Formula, Space group, System, Method, Remark, Result, measured
β′-AgZn, Pm-3m, -, SevenNet-0 (machine-learned potential), -, formation energy per atom -0.05 eV atom⁻¹, formation enthalpy -13 kJ/mol
chromium diselenide, P63/mmc, -1% isotropic strain within the (0001) plane, GW (G₀W₀@PBE), -, computed lowest direct bandgap 1.032 eV, "CrSe2 (1H (trigonal prismatic) monolayer, P63/mmc): band gap 0.75 eV (monolayer, film, nanostructure, scanning tunneling spectroscopy)"
Zn2Mn2SeTe3, P3m1, -, SevenNet-l3i5 (machine-learned potential), -, formation energy per atom -0.19 eV atom⁻¹, -
BN, F-43m, -, r²SCAN+rVV10, doubtful: it includes the strain energy of another functional's geometry, formation energy per atom -1.43 eV atom⁻¹, "formation enthalpy -266.8 kJ/mol (cubic (c-BN), 298 K, fluorine combustion calorimetry)"
L11 NiCu, -, uniaxial strain ∥ [1-100]: -2.4%, WC, -, average Fermi velocity 3.702 10⁵ m/s, -
InGaSiO4, C2/m, -, MACE-MPA-0 (machine-learned potential), -, lowest optical-branch frequency at the BZ center (negative for an imaginary mode) -175.8 1/cm, -
wurtzite lithium chloride, -, -, PET-MAD-S 1.6+D3(BJ) (machine-learned potential), without LO-TO splitting, highest-frequency Γ mode without LO–TO splitting 381 1/cm, "LiCl (Fm-3m): highest zone-centre phonon 201 cm⁻¹ (film, far-infrared transmission)"
ScPtSn2, P4/mmm, keeping the LuPtSn2 lattice, DFT-PBEsol, -, density of electronic states g(E) within roughly 0.2 eV on either side of the Fermi level 0.517 states/eV per atom, -